Calculated properties

* ZrTi2N3 (space group P-62c, No. 190): MS0 formation energy per atom -1.44 eV atom⁻¹
* TaNbIn (space group I4mm, No. 107), neutral Ta vacancy (VTa), 27-atom cell, from the pure elements: r2SCAN formation enthalpy 1.94 eV
* Ta4Ru3Al (space group P4/mmm), (110) surface, 6.3 Å film: HSEsol (remark: doubtful: it includes the strain energy of another functional's geometry) E_surf 2.41 J/m^2
* Sc4In3N7 (space group Immm, No. 71), neutral Sc vacancy (VSc) (site 2 of 2), 28-atom cell, from the pure elements: LDA (remark: doubtful: it includes the strain energy of another functional's geometry) formation enthalpy 9.50 eV
* Ca2LaZn2Ga2 (space group R-3m, No. 166), neutral Zn vacancy (VZn), 28-atom cell: HSE12s density of electronic states g(E) within roughly 0.4 eV on either side of the Fermi level 0.484 states/eV per atom
* hexagonal Mn3Sn, Sn-site Ge (GeSn), 1 in 6: PBEsol ΔE_sub -0.49 eV
* InAl4As2Sb3 (space group Cm, No. 8), neutral antisite In on the As sublattice (InAs) (site 2 of 2), 30-atom cell, from the pure elements: PBEsol+D3(BJ) (remark: doubtful: it includes the strain energy of another functional's geometry) formation enthalpy 2.78 eV
* (10-10)-oriented YCoGa surface (space group P-62m, No. 189), 17.9 Å film: PBEsol work function 3.13 eV
* Co3In2O8 (space group C2/m), neutral Co vacancy (site 2 of 2), 26-atom cell, from the pure elements: LDA (remark: doubtful: it includes the strain energy of another functional's geometry) formation enthalpy 5.09 eV
* CrPO5 (space group P4/n, No. 85), nanosheet, 1 layer: optPBE-vdW E_vac − E_CBM 6.00 eV
* (100)-oriented La3NiCu3 surface (space group C2/m, No. 12), 10.0 Å film: vdW-DF (remark: doubtful: it includes the strain energy of another functional's geometry) E_surf 1.21 J/m^2
* BaSbSe2F (space group P2_1/c, No. 14): HSE06+D3 (remark: doubtful: differences from other cells or methods may come from unequal k-meshes, smearings or other settings) CBM effective mass 0.40 m_e
* (100)-oriented Pd5Au7 surface (space group C2/m, No. 12), 19.3 Å film: r2SCAN E_surf 1.37 J/m^2
* CaYCu2Ga4 (space group Amm2), (110) surface, 5.3 Å film: LDA work function 3.79 eV
* IrNi3Si2 (space group Pmc2_1, No. 26), Ni-site Cu (CuNi) (next to 8 Ni and 5 Si), 1 in 12: MACE-MPA-0 (machine-learned potential) ΔE_sub 0.52 eV
* BiSO3F (space group P2_1/m, No. 11): PBEsol cell volume per atom 17.4 A^3/atom
* L12 TiAl3: MACE-MPA-0 (machine-learned potential) cell volume per atom 15.5 A^3/atom
* Sr2SnO4 (space group Cmce, No. 64), Sn-site P (PSn), 16.7% P: r²SCAN+D3(BJ)-ATM calculated maximum gap around the Fermi energy 3.195 eV, calculated HOMO-LUMO energy gap ΔEHL 0.000 eV [experiment: undoped Sr2SnO4 (Cmce): optical gap 4.6 eV (roughly, at an unstated temperature, by optical absorption)]
* Ti6In2N (space group Fm-3m, No. 225): vdW-DF2 calculated bandgap energy 0.00 eV
* MnAs2F12 (space group P-1, No. 2), nanosheet, 2 layers: LDA+U total magnetic moment per atom 0.33 μB/atom
* Mg2Pd8Zn (space group Cmmm, No. 65), Mg-site Cd (CdMg), 1 in 6: PET-OMat-S (machine-learned potential) ΔE_sub 0.93 eV
* Ta8Nb3 (space group C2/m), (110) surface, 8.9 Å film: HISS calculated bandgap energy 0.00 eV
* Mn3Se4Te2 (space group P3m1, No. 156), Se-site S (SSe) (site 3 of 4), 1 in 16: r2SCAN density of electronic states g(E) within roughly 0.4 eV on either side of the Fermi level 0.342 states/eV per atom, spin polarisation in the vicinity of the Fermi level 70.80 %, total magnetic moment per cell 36.78 Bohr magnetons, largest atomic spin magnetic moment 3.541 Bohr magnetons
* wolframite-type NiMoO4, Ni-site Ga (GaNi), 1 in 4: r2SCAN (remark: not the ground state) unit cell dimension a 4.565 angstrom, lattice constant b 5.633 angstrom, lattice constant c 4.879 angstrom, mean dopant-site bond length (CN = 6) 1.990 angstrom, lattice volume change on a per-atom basis -0.299 %
* CoNiSi (space group Pnma), Mo substituting for Co, 1 in 8: LDA density of electronic states g(E) within roughly 0.4 eV on either side of the Fermi level 0.836 states/eV per atom
* FeCo2Ni (space group R3m), (11-20) surface, 4.9 Å film: PBEsol work function 4.45 eV
* V6PtNi (space group Pm-3, No. 200): r2SCAN density of electronic states g(E) within roughly 0.4 eV on either side of the Fermi level 1.185 states/eV per atom
* (100)-oriented Ti2CoIn surface (space group C2/m, No. 12), 12.3 Å film: r2SCAN mean distance to the closest neighbouring atom 2.436 angstrom, film thickness t from the outermost nuclear positions 11.56 angstrom, shortest nearest-neighbor distance 2.174 angstrom
* TaPtS2Se2 (space group P3m1), neutral Se vacancy (next to 3 Pt), 24-atom cell: LDA density of electronic states g(E) within roughly 0.4 eV on either side of the Fermi level 0.391 states/eV per atom
* Y4PtZn2Al (space group R-3m, No. 166): PET-MAD-S 1.6 (machine-learned potential) formation energy per atom -0.67 eV atom⁻¹
* Mn10B4GaGe (space group I422, No. 97): PBEsol total magnetic moment per atom 0.93 μB/atom
* (110)-oriented V3W3N4 surface (space group P4mm, No. 99), 4.1 Å film: MS-B86bl calculated bandgap energy 0.00 eV